Calculated properties

We ran LDA (VWN) on L12 Fe3Pt and found that its magnetic moment per atom is 1.9 μB/atom. In experiments on Fe0.75Pt0.25 (alloy, Fm-3m), the saturation moment per atom is 2.2 μB (magnetization).

We ran MACE-MPA-0 (machine-learned potential) on ScY2AlO6 (space group P-6m2) and found that its lowest optical phonon frequency at Γ (imaginary shown as negative) is 100.4 cm⁻¹.

When tetragonal Hf1 O4 Sn1 (space group P-4m2, #115) is calculated with HSE06@PBE, the calculated minimum direct energy gap is 3.670 eV.

We ran rSCAN on Sc2In2YN5 (space group R3m) and found that its hole conductivity effective mass (directional harmonic mean) is 0.432 mₑ.